Simulation summary

SnGeBi4Te8, atomically thin sheet, uniaxially strained by +1% along a shortest lattice vector | DFT (PBEsol) | ionization potential 5.0 eV
ZrTaC2 [R-3m, no. 166] | DFT (LDA) | atomic volume 12 Å³/atom
WO3 [Pm-3m] | WC | formation enthalpy -2.2 eV atom⁻¹ [observed: formation enthalpy = -843 kJ/mol, or -2.18 eV/atom (ReO3 type)]
Na3As-type Na3Sb | DFT (PBEsol) | calculated minimum direct band gap 0.437 eV [observed: band gap = 1.1 eV (hexagonal, n-type photocathode)]
BiGaAl2Sb4 [P-4m2, no. 115] | DFT (r2SCAN) | atomic volume 32 Å³/atom
RbC8 [Fddd, no. 70], +2.4% axial strain along [010] at fixed cross-section | DFT (PBE) | σ_uniaxial (tensile > 0) 13.06 GPa
LaHg3 [Pm-3m] | PBEsol+D3(BJ) | formation enthalpy -0.4 eV atom⁻¹
beta-Y2Si2O7 [C2/m], +1.5% uniaxial strain along [010] | PBE0@PBE | calculated energy gap 7.3 eV
SiZrO4 [I-4m2], -3.6% biaxial strain in the (001) plane | rigid-ion Morse (force field) (remark: doubtful: it relaxed to a cell whose proportions differ from the given one's by over 8%) | total energy per atom referenced to zero strain 38.46 meV per atom | mean in-plane normal stress in the tension-positive convention -14.62 GPa
CuCoNi2Al4 [Pmmm, no. 47] | rVV10 (remark: doubtful: it includes the strain energy of another functional's geometry) | formation enthalpy -0.5 eV atom⁻¹
Sr2CuS3 [P-6] | DFT (PBE) | atomic volume 31 Å³/atom
rock salt AlN | hybrid DFT (HSE06) | calculated minimum direct band gap 7.161 eV [observed: AlN (F-43m): smallest direct gap = 5.93 eV (film, spectroscopic ellipsometry)]
MnSe [R-3m, no. 166] | DFT (PBEsol) | lattice constant a 3.750 Å | unit-cell parameter c 9.141 Å | mass density 5.991 g/cm^3 | average nearest-neighbor distance 2.647 Å | shortest center-to-vertex distance in the Mn coordination polyhedron 2.647 Å | maximum first-shell bond length around manganese 2.648 Å [observed: MnSe (cubic, Fm-3m): density = 5.35 g/cm³]
LiNb4O5F [P4/mmm, no. 123] | SevenNet-l3i5 (machine-learned potential) | elastic constant C44 13.60 GPa | VRH Poisson's ratio 0.362
W3Re [Pm-3n, no. 223] | DFT (PBE) | formation enthalpy 0.0 eV atom⁻¹
zinc blende ZnS, uniaxial strain ∥ [001]: -0.8% | Stillinger-Weber (force field) | atomic volume 20 Å³/atom [observed: unstrained ZnS (F-43m): volume = 19.09 Å³/atom (diffraction)]
Y2AlN3 [Immm, no. 71] | LDA (VWN) | calculated minimum direct band gap 1.065 eV
Sn2AsF [Pmn2_1, no. 31], under an applied pressure of 1.5 GPa | DFT (LDA) | atomic volume 22 Å³/atom
SrCaTi2O6 [I-42m], -1.2% biaxial strain in the (001) plane | DFT (r2SCAN) (remark: without LO-TO splitting) | maximum zone-center phonon frequency (no LO-TO splitting) 842 cm^-1
Ga3V2As3 [R32, no. 155] | PET-OMat-S (machine-learned potential) | elastic constant C11 112.1 GPa | elastic constant C12 119.5 GPa | elastic constant C13 52.49 GPa | elastic constant C33 185.6 GPa | elastic constant C44 42.45 GPa
Au2Al5 [I4/mmm], at 8 GPa | DFT (PBE) | mean density of states in a window of roughly ±0.2 eV centred on EF 0.327 states/eV per atom
In4GaAlAs5P [Cm, no. 8] | TPSS (remark: doubtful: it includes the strain energy of another functional's geometry) | formation enthalpy -0.3 eV atom⁻¹
ZnHgS2 [P3m1, no. 156] | PET-OMat-S (machine-learned potential) | modulus of rigidity (Hill average) 23.48 GPa | isotropic Young's modulus in the Voigt–Reuss–Hill (VRH) scheme 62.05 GPa | elastic constant C11 84.35 GPa | elastic constant C12 42.33 GPa | elastic constant C13 39.31 GPa | elastic constant C33 112.9 GPa
BiRuAl2O6 [R3, no. 146] | DFT (PBEsol) | calculated energy gap 0.0 eV
In2Ga2SSe3, atomically thin sheet | DFT (PBEsol) (remark: doubtful) | electron affinity (EA) 4.2 eV
InAl3AsSb3 [R3m, no. 160] | DFT (PBE) | mass density 4.405 g/cm^3 | average nearest-neighbor distance 2.643 Å | lattice constant a 4.388 Å | unit-cell parameter c 43.13 Å | average distance from the In site to its 4 nearest neighbors 2.796 Å
ZrWC2 [Pmm2], -2% uniaxial strain along [001] | SCAN | mean density of states in a window of roughly ±0.2 eV centred on EF 0.671 states/eV per atom | mean magnitude of the group velocity on the Fermi surface 3.148 10⁵ m/s
ZrSnHf2Si4O16 [Immm, no. 71], (001)-plane biaxial strain: -2.4% | HSE06@PBE | calculated minimum direct band gap 4.213 eV
VCl3 [R-3, no. 148] | PBE+D3(BJ) | atomic volume 22 Å³/atom [observed: volume = 22.62 Å³/atom (diffraction)]
NaLiCu2Se2 [P4mm], +3% uniaxial strain along [001] | PW91 | atomic volume 19 Å³/atom
KLi2AsO4 [I-42m, no. 121] | DFT (PBEsol) | atomic volume 12 Å³/atom
TiMo3S8 [P-6m2], -3% biaxial strain in the (0001) plane | rev-vdW-DF2 | total energy per atom referenced to zero strain 27.68 meV per atom | mean in-plane normal stress in the tension-positive convention -8.499 GPa